First-principles data

Q: What does r2SCAN meta-GGA give for monoclinic Cu<sub>2</sub>Mg<sub>11</sub>O<sub>13</sub> (space group C2/m)?
A: The largest atomic moment is 0.59 μB, the magnetisation is 0.00 T and the lead of parallel spins over the best other order is -65.5 meV per magnetic atom.

Q: What does r2SCAN meta-GGA give for Sc7As3 (space group I4/mcm) (remark: the magnetic order is undecided)?
A: The largest atomic moment is 0.30 μB, the magnetisation is 0.00 T, the size of the spin polarisation at Fermi level is 0.00 % and the lead of parallel spins over the best other order is -4 meV per magnetic atom.

Task: estimate the r2SCAN meta-GGA result for Ti5Mn4Ag (space group P4/mmm) (remark: the magnetic order is undecided).
Answer: largest atomic moment 2.28 μB, magnetisation 0.17 T, size of the spin polarisation at Fermi level 47 % and lead of parallel spins over the best other order -17 meV per magnetic atom

Q: What does r2SCAN+rVV10 give for rhombohedral MgFe(CO<sub>3</sub>)<sub>2</sub> (space group R-3)?
A: The largest atomic moment is 3.45 μB, the magnetisation is 0.00 T and the lead of parallel spins over the best other order is -1 meV per magnetic atom.

When Ca2FeMoO6 (P21/c) is measured, the ordered moment is 4 μB (for Fe, neutron diffraction) and the saturation moment per atom is 0.36 μB (B-site ordered monoclinic double perovskite, ceramic, 5 K, SQUID magnetometry).
Task: estimate the r2SCAN meta-GGA result for double perovskite Ca2FeMoO6.
Answer: largest atomic moment 3.72 μB, magnetisation 0.41 T, size of the spin polarisation at Fermi level 100 % and lead of parallel spins over the best other order 37 meV per magnetic atom

Task: estimate the r2SCAN meta-GGA result for rhombohedral Ce<sub>2</sub>Mn<sub>2</sub>Co<sub>15</sub> (space group R-3m).
Answer: largest atomic moment 3.49 μB, magnetisation 1.38 T and size of the spin polarisation at Fermi level 55 %

Measurements on YFe10Si2 (ThMn12 type, I4/mmm) find a saturation moment per atom of 1.082 μB (77 K).
Q: What does r2SCAN meta-GGA give for YFe10Si2 (space group Immm)?
A: The largest atomic moment is 2.85 μB, the magnetisation is 1.68 T, the size of the spin polarisation at Fermi level is 32 % and the lead of parallel spins over the best other order is 169 meV per magnetic atom.

Q: What does r2SCAN meta-GGA give for Hf7VO16 (space group Fm-3m) (remark: the magnetic order is undecided)?
A: The largest atomic moment is 0.94 μB, the magnetisation is 0.05 T and the lead of parallel spins over the best other order is 0.0 meV per magnetic atom.

In experiments on Mn3Si (D0_3, Fm-3m), the ordered moment is 0.19 μB (for Mn, 4.2 K, B/D sites).
Task: estimate the r2SCAN meta-GGA result for Mn3Si (space group I4/mmm).
Answer: largest atomic moment 3.33 μB, magnetisation 0.26 T, size of the spin polarisation at Fermi level 77 % and lead of parallel spins over the best other order -159 meV per magnetic atom

Q: What does r2SCAN meta-GGA give for Ni5P (space group C2/m)?
A: The largest atomic moment is 0.16 μB, the magnetisation is 0.08 T and the size of the spin polarisation at Fermi level is 23 %.

Task: estimate the r2SCAN meta-GGA result for cubic Fe<sub>2</sub>Co<sub>21</sub>B<sub>6</sub> (space group Fm-3m).
Answer: largest atomic moment 3.14 μB, magnetisation 1.52 T, size of the spin polarisation at Fermi level 60 % and lead of parallel spins over the best other order 25 meV per magnetic atom

Task: estimate the r2SCAN meta-GGA result for triclinic Bi<sub>7</sub>V<sub>8</sub>ReO<sub>32</sub> (space group P1) (remark: the magnetic order is undecided).
Answer: largest atomic moment 1.16 μB, magnetisation 0.07 T and lead of parallel spins over the best other order 0.0 meV per magnetic atom